{"formula": "GeAsSe", "sg": "P-3m1", "xc": "r2SCAN+rVV10", "density [g/cm³]": 5.50, "cohesive energy [eV/atom]": 3.43, "states at Fermi level [per eV per atom]": 0.029, "expt.": "GeAsSe (orthorhombic): density 5.03 g/cm³ (calculated from X-ray cell)"}
{"formula": "orthorhombic CaCuNiO₄", "sg": "Pnma, #62", "xc": "r²SCAN", "remark": "the magnetic order is undecided", "magnetic moment [μB per atom]": 0.1}
{"formula": "triclinic KGeNbO₅", "sg": "P1̄, #2", "xc": "r2SCAN+rVV10", "magnetic moment [μB per atom]": 0.0}
{"formula": "CrTiSbO6", "sg": "P2/c", "xc": "r2SCAN+U", "formation energy [eV per atom]": -2.4}
{"formula": "rhombohedral SnGeTe₂", "sg": "R3m, #160", "case": "temperature: 300", "xc": "Boltzmann equation in PET-MAD, on a structure that the potential relaxed and DFT didn't", "share of the lattice thermal conductivity that is tunnelling between modes at 300 K by the Boltzmann equation in a learned potential [%]": 8.85, "share of the heat-carrying phonons' scattering that is by four-phonon collisions at 300 K by the Boltzmann equation in a learned potential [%]": 18.5, "free path beyond which half of the heat is carried at 300 K by the Boltzmann equation in a learned potential [nm]": 7.7, "lattice thermal conductivity along a at 300 K by the Boltzmann equation in a learned potential [W/(m K)]": 1.88, "lattice thermal conductivity along b at 300 K by the Boltzmann equation in a learned potential [W/(m K)]": 1.88, "lattice thermal conductivity along c at 300 K by the Boltzmann equation in a learned potential [W/(m K)]": 1.16}
{"formula": "orthorhombic ZnSn₂O₃", "sg": "Cmc2₁, #36", "xc": "HSE06", "calculated band gap [eV]": 2.8}
{"formula": "triclinic Ba₂Sc₂SnS₆", "sg": "P1̄, #2", "xc": "HSE06", "calculated least direct gap [eV]": 2.39}
{"formula": "monoclinic AgIr₃S₆", "sg": "C2/m, #12", "xc": "HSE06", "calculated least direct gap [eV]": 1.80, "calculated band gap with spin-orbit coupling [eV]": 1.71, "density [g/cm³]": 7.60, "energy above competing phases [meV/atom]": 29}
{"formula": "orthorhombic ScPtAl₂", "sg": "Cmcm, #63", "xc": "isotropic Eliashberg theory in r2SCAN", "superconducting temperature by isotropic Eliashberg theory [K]": 0.0}
{"formula": "Ta2O5", "sg": "C2/c", "xc": "HSE06", "volume [Å³ per atom]": 14, "expt.": "Ta2O5 (Pmmm): volume 12.73 Å³/atom (diffraction)"}
{"formula": "ScAlO3", "sg": "R3c", "xc": "r2SCAN, of the electrons alone, at long wavelengths", "birefringence": 0.058, "refractive index": 1.976}
{"formula": "tetragonal magnesium germanium nitride", "sg": "I4̄2d, #122", "case": "temperature: 300", "xc": "HSE06", "lattice thermal conductivity in its best direction at 300 K by the Boltzmann equation in HSE06 [W/(m K)]": 72.49, "mean lattice thermal conductivity with one isotope of each element at 300 K by the Boltzmann equation in HSE06 [W/(m K)]": 76.94, "share of the heat-carrying phonons' scattering that is by four-phonon collisions at 300 K by the Boltzmann equation in HSE06 [%]": 1.8, "free path beyond which half of the heat is carried at 300 K by the Boltzmann equation in HSE06 [nm]": 198.3, "lattice thermal conductivity along a at 300 K by the Boltzmann equation in HSE06 [W/(m K)]": 67.03, "lattice thermal conductivity along b at 300 K by the Boltzmann equation in HSE06 [W/(m K)]": 67.03}
{"formula": "orthorhombic MgAu₂O₄", "sg": "C222₁, #20", "case": "(110)-oriented surface", "xc": "r²SCAN", "surface energy [J/m²]": 1.2}
{"formula": "monoclinic CsK₃Fe₄Si₄O₁₆", "sg": "P2₁, #4", "xc": "r2SCAN+U+rVV10", "volume [Å³ per atom]": 15}
{"formula": "rhombohedral NaLiAg₆Ni₂Pd₂O₁₂", "sg": "R3, #146", "case": "temperature: 600, bands: hse06, carriers: electrons, doping: 19", "xc": "AMSET without the carriers' screening of phonons (r2SCAN's bands fitted to HSE06's, with spin-orbit coupling)", "Seebeck coefficient with 10¹⁹ electrons per cm³ at 600 K by AMSET [μV/K]": -507, "peak power factor with electrons at 600 K by AMSET [μW/(cm K²)]": 41.8, "peak power factor with electrons at 600 K by AMSET along the best axis [μW/(cm K²)]": 57.4, "ratio of the best axis's peak power factor with electrons at 600 K by AMSET to the worst axis's at that doping": 5.3, "peak figure of merit with electrons at 600 K for an assumed lattice": 1.40}
{"formula": "WSe2", "sg": "R3m", "case": "carriers: electrons", "xc": "full matrix elements in PBEsol, on HSE06's bands", "electron mobility from full matrix elements [cm²/(V s)]": 1400}